First-principles data

## lonsdaleite germanium
PW91 results
bulk modulus B: 59 GPa
experiment: Ge (Fd-3m): bulk modulus = 77.2 GPa

## hexagonal RuMo (P-6m2, no. 187)
DFT-r2SCAN results
mean atomic volume: 14.6 Å³ per atom

## tetragonal Co<sub>6</sub>NbW (P4/mmm, no. 123), +1.2% equibiaxial strain in (001)
DFT (LDA) results
average DOS within approximately ±0.2 eV of the Fermi level: 1.014 states/eV per atom

## YAlO3 (R32)
MACE-MPA-0+D3(BJ) (machine-learned potential) results
elastic stiffness coefficient c<sub>44</sub>: 73.97 GPa
ν (Hill average): 0.311
longitudinal sound speed in the polycrystalline material: 7.773 km/s
transverse wave speed c<sub>T</sub> in a polycrystalline solid: 4.074 km/s
Debye temperature from elastic constants: 600.9 K
experiment: YAlO3 (Pnma): longitudinal speed of sound = 8.13 km/s (at room temperature, from the elastic moduli and density); YAlO3 (perovskite structure, Pnma): transverse speed of sound = 4.57 km/s (polycrystal)

## monoclinic ordered Cd<sub>0.5</sub>Mg<sub>0.5</sub>S (Cm, no. 8)
PET-OMat-S (machine-learned potential) results
E<sub>form</sub>: -1.03 eV/atom

## cubic ZnNi<sub>3</sub> (Pm-3m, no. 221)
DFT-PBE results
average DOS within approximately ±0.2 eV of the Fermi level: 1.031 states/eV per atom
spin polarisation in the vicinity of the Fermi level: -44.17 %
maximum site-projected spin moment: 0.442 Bohr magnetons

## monoclinic ordered Zr<sub>0.6</sub>Hf<sub>0.4</sub>O<sub>2</sub> (C2/m, no. 12)
mBJ results
remark: doubtful
hole effective mass m<sub>h</sub>* harmonically averaged over directions: 0.766 m0

## tetragonal Hf<sub>2</sub>TaBa<sub>3</sub>O<sub>9</sub> (P4/mmm, no. 123)
WC results
calculated E<sub>gap</sub>: 0.00 eV

## hcp Zn (P63/mmc)
SevenNet-l3i5 (machine-learned potential) results
mean atomic volume: 15.5 Å³ per atom
experiment: volume = 15.21 Å³/atom (diffraction)

## lead monoxide, sheet, biaxial strain ε<sub>∥</sub> = -2%
DFT-PBE results
calculated E<sub>gap</sub>: 2.70 eV

## orthorhombic InNaClBr (Amm2, no. 38)
rev-vdW-DF2 results
mean atomic volume: 29.2 Å³ per atom

## tetragonal nickel monoxide (P4/nmm, no. 129)
rVV10 results
elastic stiffness coefficient c<sub>13</sub>: 50.08 GPa
elastic stiffness coefficient c<sub>33</sub>: 48.77 GPa
elastic stiffness coefficient c<sub>44</sub>: 0.68 GPa
maximum site-projected spin moment: 0.297 Bohr magnetons
experiment: NiO (rock salt, Fm-3m): ordered moment = 2 μB (for Ni)

## orthorhombic Ti<sub>2</sub>Co<sub>2</sub>O<sub>7</sub> (Fdd2, no. 43)
PBE+U results
mean atomic volume: 13.1 Å³ per atom

## tetragonal Pd<sub>2</sub>LaGe<sub>2</sub> (I4/mmm, no. 139), lattice fixed to that of LaNi<sub>2</sub>Ge<sub>2</sub>
DFT-PBEsol results
average DOS within approximately ±0.2 eV of the Fermi level: 0.511 states/eV per atom
direction-averaged ω<sub>p</sub>: 5.283 eV
intraband plasma frequency ω<sub>p</sub> (E ∥ ab): 4.460 eV
c-axis Drude plasma frequency: 6.630 eV
bulk resistivity × MFP, directional mean: 11.36 10⁻¹⁶ Ω m²
resistivity–mean free path product in the basal plane: 14.44 10⁻¹⁶ Ω m²

## rhombohedral Al<sub>4</sub>C<sub>2</sub>Ge (R3m, no. 160)
DFT (LDA) results
average DOS within approximately ±0.2 eV of the Fermi level: 0.261 states/eV per atom

## t-tellurium
DFT-PBE results
hole effective mass m<sub>h</sub>* harmonically averaged over directions: 0.116 m0
experiment: hole mass = 0.19 m_e (density-of-states)

## hexagonal Ag<sub>2</sub>Sr<sub>2</sub>AsSb (P-6m2, no. 187)
DFT-r2SCAN results
remark: doubtful
average DOS within approximately ±0.2 eV of the Fermi level: 0.012 states/eV per atom

## tetragonal La<sub>2</sub>Na<sub>2</sub>Si<sub>3</sub>O<sub>10</sub> (I4/mmm, no. 139), -2.4% (001) biaxial strain, out-of-plane dimension fixed
PET-OMAD-S (machine-learned potential) results
strain-induced change in total energy: 15.32 meV per atom
avg. in-plane stress (+ = tension): -8.957 GPa

## Ni3PdGe4 (Pm)
LAK results
remark: doubtful: it includes the strain energy of another functional's geometry
E<sub>form</sub>: -0.15 eV/atom

## monoclinic Ni<sub>3</sub>PdSi<sub>4</sub> (Pm, no. 6)
MS2 results
average DOS within approximately ±0.2 eV of the Fermi level: 0.297 states/eV per atom

## C (Fd-3m)
DFT-PBE results
VRH shear modulus G: 520.7 GPa
aggregate Young's modulus Y (VRH): 1113 GPa
elastic stiffness coefficient c<sub>11</sub>: 1053 GPa
elastic stiffness coefficient c<sub>12</sub>: 119.0 GPa
elastic stiffness coefficient c<sub>44</sub>: 560.0 GPa
experiment: shear modulus = 536 GPa (diamond, isotropic-solid value), Young's modulus = 1200 GPa (diamond, natural diamond), C11 = 1076 GPa (diamond, 300 K), C12 = 125 GPa (diamond, 300 K), C44 = 576 GPa (diamond, 300 K)

## WMoO6 (P21/m)
r2SCAN+rVV10 results
remark: doubtful: it includes the strain energy of another functional's geometry
E<sub>form</sub>: -2.18 eV/atom

## cubic Ni<sub>2</sub>CoFe (F-43m, no. 216)
SevenNet-0 (machine-learned potential) results
remark: without LO-TO splitting
highest-frequency Γ mode without LO–TO splitting: 260 1/cm

## cubic ordered Al<sub>0.75</sub>In<sub>0.25</sub>P (P-43m, no. 215)
PBE+D3 results
minimum optical phonon frequency ω<sub>min</sub> at the Γ point (imaginary modes negative): 96.51 1/cm

## NaCl (P63mc), on the lattice of AgCl
DFT-PBEsol results
elastic stiffness coefficient c<sub>11</sub>: 32.08 GPa
elastic stiffness coefficient c<sub>12</sub>: 37.17 GPa
elastic stiffness coefficient c<sub>13</sub>: 35.33 GPa
elastic stiffness coefficient c<sub>33</sub>: 20.88 GPa
elastic stiffness coefficient c<sub>44</sub>: 0.23 GPa

## rhombohedral PbCaF<sub>4</sub> (R-3m, no. 166)
DFT-PBEsol results
mean atomic volume: 15.2 Å³ per atom

## cubic LaTiO3 (Pm-3m)
DFT-PBE results
E<sub>form</sub>: -3.17 eV/atom

## orthorhombic Ni<sub>5</sub>Pt<sub>4</sub>Fe<sub>2</sub>Pd (Pmm2, no. 25)
DFT-PBE results
average DOS within approximately ±0.4 eV of the Fermi level: 1.009 states/eV per atom
spin polarisation in the vicinity of the Fermi level: -40.25 %
maximum site-projected spin moment: 2.958 Bohr magnetons

## tetragonal HfTiPb<sub>2</sub>O<sub>6</sub> (P4mm, no. 99)
SevenNet-0 (machine-learned potential) results
mean atomic volume: 13.9 Å³ per atom

## D022 niobium trialuminide, +2.4% uniaxial strain parallel to [001]
SevenNet-0 (machine-learned potential) results
remark: without LO-TO splitting
highest-frequency Γ mode without LO–TO splitting: 321 1/cm

## Nb2S5 (Pbam)
DFT (LDA) results
remark: doubtful: the gap is so narrow that the bands may be inverted
electron effective mass m*: 0.33 m0

## zinc-blende gallium(III) arsenide (F-43m, no. 216), +6.75% shear deformation between [110] and [001]
DFT-PBEsol results
remark: without LO-TO splitting
highest-frequency Γ mode without LO–TO splitting: 275 1/cm
experiment: unstrained GaAs (F-43m): highest zone-centre phonon = 269 cm⁻¹ (far-infrared ellipsometry)